With r2SCAN meta-GGA, we obtain for Zn2Co3O8 [P63mc, #186] (biaxial ε_∥ = -0.5%, (0001) plane) a cell volume per atom of 9.8 Å3/atom. With DFT-LDA, we obtain for α-PbO2-type titanium dioxide (biaxial ε_∥ = -2%, (100) plane) a cell volume per atom of 9.7 Å3/atom. Experiment gives unstrained TiO2 (P42/mnm) a volume of 10.41 Å³/atom (diffraction). Calculations on GeSi4 [R-3m] with PET-OMat-S (machine-learned potential) yield a cell volume per atom of 21.0 Å3/atom. Calculations on LaCuS2 [P21/c] (-2% uniaxial strain along [010]) with DFT (PBEsol) yield a cell volume per atom of 19.8 Å3/atom. Measurements on unstrained LaCuS2 (P21/c) find a volume of 20.86 Å³/atom (diffraction). With PET-OMAD-S (machine-learned potential), we obtain for GeSi5N8 [Pm] a cell volume per atom of 10.8 Å3/atom. Calculations on NaBiSe2 [P4/mmm] with r2SCAN meta-GGA yield a cell volume per atom of 25.8 Å3/atom. Calculations on Nb2LiKO6 [R3, #146] (biaxial ε_∥ = -2%, (0001) plane) with MACE-MPA-0 (machine-learned potential) yield a cell volume per atom of 14.8 Å3/atom. With DFT (PBE), we obtain for K2CO3 [P63/mmc] a cell volume per atom of 17.2 Å3/atom. In the lab, K2CO3 (P21/c) shows a volume of 15.71 Å³/atom (diffraction). Calculations on cubic PbHfO3 [Pm-3m] with DFT (PBEsol) yield a cell volume per atom of 14.0 Å3/atom. Experimentally, PbHfO3 (Pbam) has a volume of 14.10 Å³/atom (100 K, diffraction). Calculations on IrRuNb2O8 [Cmmm, #65] (+3% [010] uniaxial strain) with DFT (PBE) yield a cell volume per atom of 11.7 Å3/atom. Calculations on TlAuTe2 [I-4m2, #119] (biaxial ε_∥ = -2.25%, (001) plane) with r2SCAN meta-GGA yield a cell volume per atom of 29.9 Å3/atom. Calculations on CoRuSi4 [R-3m, #166] (at a pressure of 1.5 GPa) with r2SCAN meta-GGA yield a cell volume per atom of 13.6 Å3/atom. Calculations on ordered Cd0.2Zn0.8S [R3m, #160] with SevenNet-l3i5+D3(BJ) (machine-learned potential) yield a cell volume per atom of 20.6 Å3/atom. Calculations on NiMn [R-3m, #166] with MACE-MPA-0 (machine-learned potential) yield a cell volume per atom of 11.4 Å3/atom. Experiment gives NiMn (P4/mmm) a volume of 11.89 Å³/atom (diffraction). With DFT (PBEsol), we obtain for half-Heusler hafnium nickel tin [F-43m, #216] a cell volume per atom of 18.3 Å3/atom. In experiments on it, the volume is 18.77 Å³/atom (diffraction). Calculations on Ni16Y4B3C [P-6m2, #187] with DFT (PBE) yield a cell volume per atom of 12.3 Å3/atom. With PET-MAD-S 1.6 (machine-learned potential), we obtain for Ba2PtH6 [Cmce] a cell volume per atom of 14.4 Å3/atom. Calculations on Zn2AsI [R-3m, #166] with DFT (PBEsol) yield a cell volume per atom of 21.6 Å3/atom. Calculations on ordered Ge0.1Si0.9 [R3m, #160] (biaxial ε_∥ = -1.5%, (0001) plane) with SevenNet-0 (machine-learned potential) yield a cell volume per atom of 20.3 Å3/atom. With SevenNet-l3i5 (machine-learned potential), we obtain for CoAl [P-6m2] a cell volume per atom of 12.6 Å3/atom. With DFT (PBEsol), we obtain for Ni3CuFe8 [P-3m1, #164] a cell volume per atom of 11.1 Å3/atom. With DFT (PBEsol), we obtain for In2Ga2P3Bi [Cm] a cell volume per atom of 25.2 Å3/atom. With optB88-vdW, we obtain for AuCu3-type Sn3Y [Pm-3m, #221] (-3.6% [111] uniaxial strain) a cell volume per atom of 27.2 Å3/atom. Calculations on CdCsI2Br [C2, #5] with DFT (PBEsol) yield a cell volume per atom of 37.5 Å3/atom.